Computed values

In3AsS3 [Cm] (-2.25% biaxial strain in the (010) plane, other dimensions held) was studied in r2SCAN, where its theoretical smallest direct gap equals 0.943 eV. Within mBJ, orthorhombic InS [No. 58] (+3.38% shear strain between [010] and [100]) is found to have a theoretical energy gap of 2.15 eV. Experiment gives unstrained InS (Pnnm) a band gap of 1.9 eV (single crystal, 300 K, optical measurements). Within PBEsol, orthorhombic BiAlO3 [No. 54] is found to have a formation energy of -2.18 eV/atom. Within r2SCAN, Sc3IrZn2 [I4/mmm] (+2% biaxial strain in the (001) plane) is found to have a unit-cell edge length a of 4.741 Å, a lattice constant c of 19.35 Å, a volumetric mass density of 6.994 g/cm^3, an average nearest-neighbor distance ⟨dNN⟩ of 2.835 Å, a minimum first-shell coordination distance d_min of Ir of 2.817 Å and a distance from Ir to its farthest first-shell neighbor of 2.878 Å. hexagonal ScTiPt [No. 189] was studied in PET-OMat-S (machine-learned potential), where its lowest zone-centre optic mode frequency (negative when imaginary) equals 68.57 cm-1. orthorhombic CClN [No. 59] (at 1.5 GPa) was studied in optB88-vdW, where its theoretical energy gap equals 5.21 eV. tetragonal MnIr3 [No. 139] (spins up-up-down) was studied in HISS (remark: doubtful), where its relative total energy (ferromagnetic start = 0) equals -87.73 meV per Mn atom. Within r2SCAN+D3(BJ), C34H44 [P-1] (at 0.5 GPa) (remark: doubtful: the cell isn't fully relaxed) is found to have a theoretical smallest direct gap of 1.584 eV. Within r2SCAN, bunsenite (NiO) (+1.6% biaxial strain in the (001) plane, other dimensions held) (remark: not the ground state) is found to have a largest on-site spin moment of 1.697 μB, a strain energy Es of 6.838 meV per atom and an average of the two in-plane principal stresses (tension taken as positive) of 7.457 GPa. Experimentally, unstrained NiO (Fm-3m) has an ordered moment of 2.2 μB (for Ni, 300 K, magnetic X-ray scattering). trigonal KGeBiI6 [No. 149] was studied in PET-OMat-S+D3(BJ) (machine-learned potential), where its polycrystalline shear modulus in the Voigt-Reuss-Hill approximation equals 3.89 GPa, its Young's modulus (Voigt–Reuss–Hill average) equals 10.67 GPa, its single-crystal elastic constant C11 equals 23.07 GPa, its single-crystal elastic constant C12 equals 14.18 GPa, its single-crystal elastic constant C13 equals 9.92 GPa and its single-crystal elastic constant C33 equals 14.98 GPa. Within PBEsol, SnGe [F-43m] is found to have a density of states within about 0.2 eV of the Fermi energy of 0.047 states/eV per atom, a polycrystalline shear modulus in the Voigt-Reuss-Hill approximation of 30.75 GPa, a Young's modulus (Voigt–Reuss–Hill average) of 77.16 GPa, an energy relative to the P21 phase of -60.56 meV per atom, a Poisson's ratio from the Hill-averaged bulk and shear moduli of 0.254 and an empirically predicted hardness HV of 4.644 GPa. Within SevenNet-l3i5 (machine-learned potential), orthorhombic Hf2C [No. 62] is found to have a V/N of 16.4 A^3/atom. orthorhombic Fe2YO [No. 74] (-1% uniaxial strain along [010]) was studied in PBEsol, where its theoretical energy gap equals 0.00 eV. Within r2SCAN, trigonal Ru2BiO6 [No. 162] (+1% biaxial strain in the (0001) plane) is found to have a strain energy Es of 1.681 meV per atom and an average of the two in-plane principal stresses (tension taken as positive) of 2.257 GPa. orthorhombic Ta2O5 [No. 55] (+2% uniaxial strain along [100], other dimensions held) was studied in PBEsol (remark: doubtful), where its hole conductivity effective mass (directional harmonic mean) equals 4.978 mₑ. Within evGW@r2SCAN, monoclinic Mg2CdZnTe4 [No. 8] is found to have a theoretical energy gap of 3.03 eV.